DFT results

Calculations on trigonal Ga$_2$AlN$_2$As [P3m1] with DFT (PBE) yield an atomic volume of 14.8 Å3/atom.
With DFT (PBEsol), we obtain for cubic VNiSi [F-43m] an atomic volume of 13.4 Å3/atom.
With PET-OMAD-S (machine-learned potential), we obtain for trigonal TiMoN$_2$ [P-3m1] an atomic volume of 9.6 Å3/atom.
Calculations on CdZnMo2O8 [P2] (-0.8% biaxial strain in the (100) plane) with PET-OMat-S (machine-learned potential) yield an atomic volume of 12.1 Å3/atom.
Calculations on monoclinic ZrSn$_3$S$_8$ [C2/m] (uniaxial [010] strain of +0.5%) with optB88-vdW yield an atomic volume of 23.5 Å3/atom.
With DFT (PBE), we obtain for cubic Ba$_2$BiTaO$_6$ an atomic volume of 16.3 Å3/atom.
With PBE+D3(BJ), we obtain for tetragonal InAgF$_2$Cl$_2$ [P4mm] (under 2 GPa) an atomic volume of 17.0 Å3/atom.
When PtS (P42/mmc) is measured, the volume is 18.36 Å³/atom (diffraction). With PET-MAD-S 1.6 (machine-learned potential), we obtain for PtS [P42/mmc] an atomic volume of 18.6 Å3/atom.
Calculations on CsLiSe2 [P63/mmc] with PET-OMat-S (machine-learned potential) yield an atomic volume of 33.2 Å3/atom.
Calculations on RuNi2Ga [Fm-3m] (at 12 GPa) with PET-OMat-S (machine-learned potential) yield an atomic volume of 11.8 Å3/atom.
With MACE-MPA-0 (machine-learned potential), we obtain for BaMn2Bi2 [I4/mmm] (remark: not the ground state) an atomic volume of 28.0 Å3/atom.
With MACE-MPA-0 (machine-learned potential), we obtain for hexagonal TaMo$_2$CrN$_4$ [P-6m2] an atomic volume of 9.9 Å3/atom.